{"formula": "VSe2", "case": "sheet", "xc": "SevenNet-0 (machine-learned potential)", "remark": "without LO-TO splitting", "maximum zone-center phonon frequency (no LO-TO splitting) [cm-1]": 275}
{"formula": "α-BeCl2", "sg": "Ibam", "xc": "r2SCAN+D3(BJ)", "conduction-band effective mass [m_0]": 0.62}
{"formula": "MoS2", "case": "sheet", "xc": "PBE", "computed bandgap [eV]": 1.63}
{"formula": "Cu₂P₂S₇", "sg": "No. 12", "xc": "MACE-MPA-0 (machine-learned potential)", "remark": "doubtful: it relaxed to a cell whose proportions differ from the given one's by over 8%", "Hill-averaged shear modulus GH [GPa]": 14.13, "isotropic Young's modulus in the Voigt–Reuss–Hill (VRH) scheme [GPa]": 36.49}
{"formula": "MnAl (manganese aluminum)", "sg": "No. 221", "xc": "PBE", "atomic volume [Å³ per atom]": 12.9}
{"formula": "Pb₂HfNbO₆", "sg": "No. 225", "xc": "r2SCAN", "density [g/cm3]": 9.491, "mean nearest-neighbor separation [Å]": 2.198, "lattice parameter along the a axis [Å]": 8.179, "average nearest-neighbor distance at the 6-coordinate Nb site [Å]": 2.017}
{"formula": "ordered Cd₀.₂Zn₀.₈S₀.₈Te₀.₂", "sg": "No. 160", "xc": "WC", "computed bandgap [eV]": 0.18}
{"formula": "ordered In₀.₇₅Ga₀.₂₅Te₀.₈₇₅S₀.₁₂₅", "sg": "No. 38", "xc": "r2SCAN", "computed direct gap Eg,dir [eV]": 0.208}
{"formula": "ordered SrHf₀.₅Ti₀.₅O₃", "sg": "No. 123", "case": "-0.5% uniaxial strain along [100]", "xc": "PBEsol", "conduction-band effective mass [m_0]": 0.62}
{"formula": "Pb₃Zn₂S₄Se", "sg": "No. 160", "xc": "PBE", "atomic volume [Å³ per atom]": 25.9}
{"formula": "ordered Hf₀.₂₅Zr₀.₂₅Ti₀.₅S₂", "sg": "No. 156", "xc": "LDA", "remark": "doubtful: it includes the strain energy of another functional's geometry", "ΔHf [eV/atom]": -1.55}
{"formula": "NbOTe", "sg": "No. 65", "xc": "PBEsol", "mean density of states in a window of roughly ±0.2 eV centred on EF [states/eV per atom]": 0.679}
{"formula": "Sc₂Ge₂O₅", "sg": "No. 164", "xc": "PBE", "computed bandgap [eV]": 0.97}
{"formula": "BN (boron nitride)", "sg": "No. 187", "case": "+2% biaxial strain in the (0001) plane, other dimensions held", "xc": "LDA", "remark": "without LO-TO splitting", "maximum zone-center phonon frequency (no LO-TO splitting) [cm-1]": 1289, "experiment": "unstrained BN (hexagonal, AA' stacking, P63/mmc): highest zone-centre phonon = 1366 cm⁻¹ (Raman spectroscopy)"}
{"formula": "Mg₂YCAs", "sg": "No. 99", "xc": "PBEsol", "remark": "doubtful: it relaxed to a cell whose proportions differ from the given one's by over 8%", "mean density of states in a window of roughly ±0.2 eV centred on EF [states/eV per atom]": 0.104, "Hill-averaged shear modulus GH [GPa]": 59.26, "isotropic Young's modulus in the Voigt–Reuss–Hill (VRH) scheme [GPa]": 142.3, "C11 [GPa]": 187.2, "C12 [GPa]": 42.24, "C13 [GPa]": 49.35}
{"formula": "AgCd₂GaO₄", "sg": "No. 10", "xc": "PBE", "remark": "doubtful: it includes the strain energy of another functional's geometry", "ΔHf [eV/atom]": -0.92}